DFT (PBEsol) gives NbMoO5 (Amm2) (-0.75% biaxial strain in the (001) plane) a longest Nb–X distance (X = first-shell neighbor) of 2.008 Å and an out-of-plane strain normal to (001) of 0.979 %.

DFT (PBE) predicts that a 2D sheet of ReMoO6 has an E_form of -1.69 eV atom⁻¹.

PET-MAD-S 1.6 (machine-learned potential) predicts that naquite (FeSi) (-1% (111) biaxial strain) (remark: without LO-TO splitting) has an ω_max(Γ) of 481 cm⁻¹. In the lab, unstrained FeSi (cubic B20, P213) shows a highest zone-centre phonon of 454 cm⁻¹ (single crystal, 4 K, far-infrared reflectivity).

DFT-LDA gives NiAg (P-6m2, #187) (remark: doubtful) a density of states within about 0.2 eV of the Fermi energy of 0.987 states/eV per atom and a spin polarization ratio near the Fermi energy of -34.37 %.

HSE06 hybrid DFT predicts that Pb2ZrRuO6 (P4mm, #99) has a magnetic moment of 0.20 μ_B/atom.

PBE+D3(BJ) predicts that Ca3Hg2 (P4/mbm, #127) (+1.5% biaxial strain in (110), no Poisson relaxation) has a density of states within about 0.2 eV of the Fermi energy of 0.790 states/eV per atom.

DFT-LDA gives ordered Zn0.5Hg0.5Te (R3m, #160) (-2% (0001) biaxial strain) a lowest zone-centre optic mode frequency (negative when imaginary) of 25.62 cm⁻¹.

MACE-MPA-0 (machine-learned potential) predicts that FeCo2MnNi4 (P-4m2, #115) has a lowest zone-centre optic mode frequency (negative when imaginary) of 148.6 cm⁻¹.